{"compound": "Lu3InS", "space_group": "Pm-3m", "system": "on the lattice of Sc3InS", "method": "DFT-r2SCAN", "mean nearest-neighbour distance [Å]": 2.601, "⟨dNN⟩ (Lu site, 2-fold coordination) [Å]": 2.402}
{"compound": "PtCuAl2", "space_group": "Cmme", "method": "DFT-HSE06", "remark": "doubtful: it includes the strain energy of another functional's geometry", "formation energy from the elements [eV atom⁻¹]": -0.7}
{"compound": "L12 MnNi3", "space_group": "Pm-3m", "method": "DFT (LDA)", "net magnetic moment μ [μB/atom]": 1.0, "measured": "saturation moment per atom 1.1 μB (Cu3Au type, 0 K, ordered)"}
{"compound": "NaLa2RuO6", "space_group": "C2/m", "method": "DFT-PBEsol", "remark": "not the ground state", "orientationally averaged effective hole mass (harmonic average) [mₑ]": 2.137, "isotropic shear modulus μ (Hill approximation) [GPa]": 28.83, "Young's modulus (Voigt–Reuss–Hill average) [GPa]": 78.97, "highest spin moment of any atom [Bohr magnetons]": 1.640, "VRH Poisson's ratio": 0.369, "longitudinal wave speed cL in a polycrystal [km/s]": 4.686, "measured": "NaLa2RuO6 (P21/c): ordered moment 1.87 μB (for Ru, at 4 K, by neutron diffraction, on a powder)"}
{"compound": "BaAu2P4", "space_group": "Fddd", "system": "-1% biaxial strain in the (010) plane", "method": "DFT-PBEsol", "V/N [Å³ per atom]": 22, "measured": "unstrained BaAu2P4 (Fddd): volume 22.54 Å³/atom (293 K, diffraction)"}
{"compound": "Ta4CoSi", "space_group": "I422", "system": "+1.6% uniaxial strain along [110], other dimensions held", "method": "PET-OMat-S (machine-learned potential)", "remark": "without LO-TO splitting", "ω_max(Γ) [cm^-1]": 400}
{"compound": "Ca2PbI6", "space_group": "C2/m", "method": "vdW-DF2", "remark": "doubtful", "orientationally averaged effective hole mass (harmonic average) [mₑ]": 1.186}
{"compound": "Ga2BP3", "space_group": "I-4m2", "method": "PET-OMat-S (machine-learned potential)", "formation energy from the elements [eV atom⁻¹]": -0.2}
{"compound": "Zr2PdAg3In2", "space_group": "P-4m2", "method": "DFT-r2SCAN", "N(E) within ~0.2 eV of EF [states/eV per atom]": 0.259}
{"compound": "cesium nitrite (CsNO2)", "space_group": "Cm", "method": "PBEsol+D3(BJ)", "remark": "without LO-TO splitting", "ω_max(Γ) [cm^-1]": 1298}
{"compound": "Na2CuSiS2Se2", "space_group": "Fmm2", "method": "PET-OMAD-S (machine-learned potential)", "remark": "without LO-TO splitting", "ω_max(Γ) [cm^-1]": 506}
{"compound": "NaRa2O6Br", "space_group": "Fm-3m", "method": "PET-MAD-S 1.6 (machine-learned potential)", "lowest q = 0 optical phonon frequency ν_opt (minus sign if imaginary) [cm^-1]": 97.24}
{"compound": "MgIn2SnN4", "space_group": "I-42m", "method": "HSE12", "lowest q = 0 optical phonon frequency ν_opt (minus sign if imaginary) [cm^-1]": 144.0}
{"compound": "TaTi2AlB8", "space_group": "P6/mmm", "method": "DFT-r2SCAN", "formation energy from the elements [eV atom⁻¹]": -0.7}
{"compound": "Zr2TaC2", "space_group": "C2/c", "method": "DFT-HSE06", "N(E) within ~0.2 eV of EF [states/eV per atom]": 0.282}
{"compound": "Li3EuBi2S6", "space_group": "C2/m", "method": "MACE-MPA-0 (machine-learned potential)", "V/N [Å³ per atom]": 22}